Simulation summary

We ran HSE06@PBE on B$_2$NP [No. 115] and found that its calculated bandgap energy is 1.29 eV. We ran HSEsol on In2Ga5N7 [R3m] and found that its calculated bandgap energy is 1.38 eV. When Pd4AuCuSn2 [Amm2] is calculated with r2SCAN+rVV10, the calculated bandgap energy is 0.00 eV. We ran optB86b-vdW+SOC on TiAg$_2$ [No. 191] and found that its calculated bandgap energy is 0.00 eV. When 2H-AgAlO$_2$ is calculated with r²SCAN, the calculated bandgap energy is 1.90 eV. In the lab, AgAlO2 (orthorhombic β, Pna21) shows a band gap of 2.95 eV. We ran HSEsol+SOC on MgGe2 [R-3m] and found that its calculated bandgap energy is 0.00 eV. We ran DD-RSH-CAM on Cs2MgPbSe4 [I-42m] and found that its calculated bandgap energy is 2.76 eV. When As$_4$SiS$_8$ [No. 216] is calculated with LDA, the calculated bandgap energy is 0.89 eV. When ZrFeRhGa [No. 216] is calculated with HSE06, the calculated bandgap energy is 0.86 eV. We ran MGGAC on MnGa2S4 [I-4] (+1.5% biaxial strain in the (001) plane) and found that its calculated bandgap energy is 2.69 eV. When unstrained MnGa2S4 (I-4) is measured, the band gap is 3.47 eV (single crystal, in the basal plane, spectroscopic ellipsometry). We ran GLLB-SC on ordered Al$_{0.5}$Ga$_{0.5}$N [No. 156] (2 + 2 superlattice) and found that its calculated bandgap energy is 4.45 eV. When CuO [No. 131] (on the lattice of AgO) is calculated with HSE06, the calculated bandgap energy is 0.00 eV. We ran PBEsol+DMFT on TaWMo2P4 [Amm2] and found that its calculated bandgap energy is 0.00 eV. We ran TPSSh on InAl$_2$NAs$_2$ [No. 119] and found that its calculated bandgap energy is 0.20 eV. When Cs$_2$TeCl$_4$I$_2$ [No. 139] (at 1.5 GPa) is calculated with r2SCAN+rVV10, the calculated bandgap energy is 1.68 eV. We ran TASK on Ca2SnO4 [Pnma] and found that its calculated bandgap energy is 4.18 eV. In the lab, Ca2SnO4 (Pbam) shows a band gap of 5.05 eV.